| crystal | symmetry | system | method | remark | result | measured |
|---|---|---|---|---|---|---|
| NiGe | P213, #198 | ε = +2% along [111], all other strain components zero | r²SCAN | - | mean nearest-neighbour (NN) spacing 2.433 Å; minimum first-shell distance around Ni 2.426 Å; maximum first-shell bond length around nickel 2.926 Å | - |
| Ga2TeSe4 | I4/m, #87 | +1% [001] uniaxial strain | LDA | - | calculated lowest direct band-gap energy E_dir 1.653 eV | - |
| V3MnIr4 | Cmmm, #65 | - | optPBE-vdW | doubtful: it includes the strain energy of another functional's geometry | enthalpy of formation -0.47 eV per atom | - |
| La3Si4Sn2 | C2/m, #12 | - | r²SCAN | - | calculated band-gap energy 0.00 eV | - |
| Ba2AlSnAs | P21/m | - | r²SCAN | - | enthalpy of formation -0.92 eV per atom | - |
| Zn4SSe2Te | Pmm2 | at 2 GPa | PET-MAD-S 1.6+D3(BJ) (machine-learned potential) | - | cell volume per atom 22.1 Å³/atom | - |
| Mn2Fe2Ni3 | Imm2, #44 | - | PBEsol | doubtful | D(E) averaged from about 0.2 eV below to about 0.2 eV above EF 1.340 states/eV per atom; near-EF spin polarization -20.45 %; largest local magnetic moment (spin contribution) 1.846 Bohr magnetons | - |
| HfCrNb2C4 | C2/m, #12 | ferromagnetically ordered | PBEsol | - | D(E) averaged from about 0.4 eV below to about 0.4 eV above EF 0.403 states/eV per atom; near-EF spin polarization 15.55 %; largest local magnetic moment (spin contribution) 1.824 Bohr magnetons | - |
| MoMg6 | Fm-3m | - | PBEsol | without LO-TO splitting | highest optical phonon frequency at Γ 363 cm⁻¹ | - |
| YSF | P63/mmc | - | PBEsol | - | cell volume per atom 19.3 Å³/atom | volume = 19.75 Å³/atom (diffraction) |
| CrPt12Zn3 | P4/mmm | - | r2SCAN+rVV10 | - | magnetization M 0.17 Bohr magnetons per atom | - |
| AgGaTe2 | Amm2, #38 | -0.8% [010] uniaxial strain | PBEsol | - | cell volume per atom 30.2 Å³/atom | unstrained AgGaTe2 (I-42d): volume = 29.51 Å³/atom (diffraction) |
| HfZr3Pt4Pd8 | I4/mmm, #139 | - | r2SCAN+SOC | - | D(E) averaged from about 0.4 eV below to about 0.4 eV above EF 0.437 states/eV per atom | - |
| HfTiIr2Co2Ga2 | P-4m2, #115 | lattice fixed to that of HfMnIr2Co2Ga2 | PBEsol | - | calculated band-gap energy 0.00 eV | - |
| Ti2Ni3 | Cmcm, #63 | - | r²SCAN | - | enthalpy of formation -0.42 eV per atom | - |
| RuO4 | C2/c, #15 | +1.5% [100] uniaxial strain | rev-vdW-DF2 | - | threshold energy for strong absorption (10 per micrometer) 2.559 eV; reflectivity at 589 nm 25.87 %; n at 589 nm 3.070; k at 589 nm 0.000; n at 193 nm 1.780; k at 193 nm 0.771 | - |